Computed values

| crystal | symmetry | case | method | cell volume per atom [A^3/atom] | measured |
|---|---|---|---|---|---|
| MgCdSSe | No. 160 | ε_[0001] = -1.5%, uniaxial | DFT (r2SCAN) | 25.6 | - |
| hexagonal mercury(II) oxide | - | (10-10) plane strained biaxially by -0.75% | PET-OMat-S+D3(BJ) (machine-learned potential) | 16.7 | unstrained HgO (Imm2): volume 16.13 Å³/atom (diffraction) |
| silver indium telluride | No. 122 | 2 GPa | MACE-MPA-0 (machine-learned potential) | 33.4 | AgInTe2 (I-42d) at ambient pressure: volume 33.02 Å³/atom (diffraction) |
| Al<sub>2</sub>PAs | No. 156 | - | DFT (r2SCAN) | 21.6 | - |